First-principles data

- 2H-MoTe$_2$ [P6$_3$/mmc], 2D form, layer count 1: optB88-vdW computed E$_g$^dir 1.104 eV; vs expt.: MoTe2 (P63/mmc): smallest direct gap = 1.06 eV (roughly, as the A exciton's energy, at an unstated temperature, by spectroscopic ellipsometry, on exfoliated multilayer flakes)
- LiAgF$_4$ [P2$_1$/c]: rev-vdW-DF2 computed E$_g$^dir 1.744 eV